Computed values

With HSE06, we obtain for Rb2Ga12Se13 (space group P1) a calculated Eg of 2.57 eV.

With a learned potential, on a structure that the potential relaxed and DFT didn't, we obtain for BaZnSb8 (space group P4/nmm) an equilibrium volume V0 from ML force field relaxation only (no DFT relaxation) of 28.80 A^3/atom, a formation energy from a machine-learning potential on its own relaxed structure without DFT relaxation of -0.242 eV/atom and a ML-potential decomposition energy (negative if stable, structure relaxed by the potential and not by DFT) of 60 meV atom⁻¹.

Calculations on Sr2IrN3 (space group Immm) with r2SCAN yield a majority-minus-minority spin polarisation of the current of 0.0 %, a smallest principal plasma frequency of 1.05 eV, a largest r2SCAN plasma frequency ωp over all directions of 5.53 eV, a resistivity–mean free path product of 15.2 10⁻¹⁶ Ω m², a product of bulk resistivity and mean free path along the most favourable axis of 6.8 10⁻¹⁶ Ω m² and a resistivity–mean free path product along the least favorable axis of 83.2 10⁻¹⁶ Ω m².

With r2SCAN, we obtain for LuHgIn (space group P6_3mc) a theoretical density of 11.38 g/cm^3, a formation energy with respect to competing phases of -45 meV atom⁻¹, a cohesive energy of 2.87 eV/atom and a DOS at the Fermi level of 0.15 per eV per atom.

With r2SCAN, we obtain for TlPd2Se3 (space group R-3m) an ion-clamped dielectric constant of 17.08.

With r2SCAN+rVV10, we obtain for Nb2PTe2 (space group P-3m1) a largest principal plasma frequency of 4.25 eV and a largest minus smallest principal plasma frequency of 3.33 eV.

With r2SCAN, we obtain for AgS (space group P-6m2) a magnetic moment per atom of 0.00 μ_B/atom.

Calculations on glaserite-type tripotassium sodium diselenate (space group P-3m1) with r2SCAN+rVV10 yield a lowest optical phonon frequency at Γ of 42 cm-1 and a highest Γ-point phonon frequency including LO–TO splitting of 967 cm-1.

Calculations on LiFeAl2 (space group P4/mmm) with linear response in LDA yield a maximum Stoner product Iχ_0 of 0.87.

Calculations on CsAgP2 (space group Pcca) with r2SCAN+rVV10 yield a formation enthalpy of -0.30 eV/atom.

Experimentally, GeO2 (P42/mnm) has a static permittivity of 14.5 (single crystal, in the basal plane, infrared reflectance). Calculations on rutile germanium(IV) oxide with r2SCAN yield a static relative permittivity of 12.9.

With r2SCAN, we obtain for Pt5AlP (space group P4/mmm) a theoretical density of 16.39 g/cm^3, a formation energy with respect to competing phases of -31 meV atom⁻¹, a cohesive energy of 5.72 eV/atom and a DOS at the Fermi level of 0.12 per eV per atom.

Calculations on half-Heusler titanium nickel stannide (temperature: 300) with r2SCAN yield a phonon thermal conductivity κph in the direction where it is highest, from the Boltzmann equation with r2SCAN at room temperature of 17.70 W/mK, a κ_lat along the lowest-conductivity axis (T = 300 K, BTE, r²SCAN) of 17.70 W/mK, a ratio of maximum to minimum directional lattice thermal conductivity at room temperature from the Boltzmann transport equation with the r2SCAN functional of 1.00, an average lattice thermal conductivity κL at room temperature without isotope scattering (Boltzmann transport equation, r2SCAN) of 18.71 W/mK, a mean phonon Γ/ω at room temperature (r2SCAN BTE) of 0.6 % and a r2SCAN BTE coherent share of κ_lat at room temperature of 0.0 %.

With r2SCAN, we obtain for Na2AlBS4 (space group I-42m) a calculated smallest valence-to-conduction band separation at the same k-point of 2.43 eV.

Calculations on KLa4Ti3NbO15 (space group P-3) with r2SCAN yield a shear modulus G of 78 GPa and an E of 202 GPa.

With r2SCAN+D4, we obtain for HfSb2O6 (space group P3) a volume per atom of 13.6 A^3/atom.